Compound; Space group; Case; Method; Remark; Result; experimental value
Ti4GePN2; P-6m2; on the lattice of V4GePN2; HSE06; -; computed bandgap 0.00 eV; -
orthorhombic ordered Cs₀.₈K₀.₂Cl₀.₂I₀.₈; Immm; -; PBEsol; -; "average high-frequency dielectric constant 2.808; zero-frequency electronic refractive index (directional average) 1.676"; -
monoclinic As1 Ca3 I2 Mg1 P1; Pm; -; PBEsol; -; computed bandgap 1.25 eV; -
tetragonal intermetallic Sc₄Au₆CuPd; I4mm; -; PBEsol; -; bulk modulus B 137 GPa; -
hexagonal intermetallic Zr₃Ga; P6₃/mmc; -; HSE06; -; volume per atom 20.7 A^3/atom; -
Y2C electride; R-3m; -1.6% biaxial strain in the (0001) plane; LDA; -; wavenumber of the lowest-lying optical phonon at the Brillouin zone centre (negative if imaginary) 141.4 cm^-1; -
cubic CsRbHfCl₆ (cesium rubidium hafnium chloride); F4̄3m; -; r2SCAN+D3(BJ)-ATM; -; "highest Γ-point phonon frequency of the simulation cell 332.6 cm^-1; mixing enthalpy with respect to R3̄ Rb₂HfCl₆ and R3̄ Cs₂HfCl₆ 2.522 meV per atom"; -
monoclinic S4 Se2 Sn3; C2/m; -4.5% strain along [010], no Poisson relaxation; HSE06+D3(BJ); without LO-TO splitting; maximum zone-center phonon frequency (no LO-TO splitting) 354 cm^-1; -
orthorhombic YMoN₃ (yttrium molybdenum nitride); Ama2; -; M11-L; -; direction-averaged hole mass mh (harmonic mean) 0.870 mₑ; -
hexagonal Al3 As2 P1; P6₃mc; ε_[11̄00] = -1%, uniaxial; PET-OMAD-S+D3(BJ) (machine-learned potential); -; volume per atom 21.4 A^3/atom; -
rhombohedral ZrSn₃S₈ (zirconium tin sulfide); R3̄m; -; optB86b-vdW; doubtful: it includes the strain energy of another functional's geometry; formation enthalpy -0.79 eV atom⁻¹; -
orthorhombic ordered In₀.₈Ga₀.₂P₀.₈Sb₀.₂; Imm2; at 3 GPa; GW (G₀W₀@r2SCAN); -; computed smallest direct gap 1.056 eV; -
monoclinic Cd2 Mg1 Pb1 S1 Se3; Pm; -; r2SCAN; -; wavenumber of the lowest-lying optical phonon at the Brillouin zone centre (negative if imaginary) 30.84 cm^-1; -
trigonal Hf1 S1 Se1; P3m1; at 2 GPa; rVV10; without LO-TO splitting; maximum zone-center phonon frequency (no LO-TO splitting) 316 cm^-1; -
monoclinic As1 Ba1 O8 P1 Zr1; Cm; -1.6% isotropic strain within the (001) plane; EV93; -; "average high-frequency dielectric constant 3.090; zero-frequency electronic refractive index (directional average) 1.758"; -
tetragonal intermetallic Sc₃Ir₂In; P4/mmm; -; HSE06; -; formation enthalpy -1.02 eV atom⁻¹; -
Si4C3Ge; Pmm2; +2% biaxial strain in the (001) plane; LDA; doubtful; strain energy Es 9.233 meV per atom; -
Rb2TeO3; P321; +1.5% biaxial strain in the (0001) plane, other dimensions held; r2SCAN; without LO-TO splitting; maximum zone-center phonon frequency (no LO-TO splitting) 762 cm^-1; -
tetragonal intermetallic CdNbAu₂; P4/mmm; -; optB86b-vdW; -; formation enthalpy -0.18 eV atom⁻¹; -
orthorhombic ordered Mg₀.₂₅Zn₀.₇₅O; Cmmm; -3.6% strain along [100], no Poisson relaxation; LDA; -; computed smallest direct gap 1.679 eV; Mg0.25Zn0.75O (alloy, P63mc): band gap 3.83 eV (film, optical absorption)
orthorhombic TiMoSi₂ (titanium molybdenum silicide); Immm; -; OFR2; -; "density of states within about 0.2 eV of the Fermi energy 0.576 states/eV per atom; average vF 5.069 10⁵ m/s"; -
rhombohedral Al7 As3 P2 Sb2; R3m; -; PBEsol; -; Debye temperature from elastic constants 369.4 K; -
SnCd3Te4; I-42m; -; PBEsol; without LO-TO splitting; maximum zone-center phonon frequency (no LO-TO splitting) 146 cm^-1; -
tetragonal Zn₅InGe (zinc indium germanide); P4/mmm; -; r2SCAN; -; density of states within about 0.2 eV of the Fermi energy 0.304 states/eV per atom; -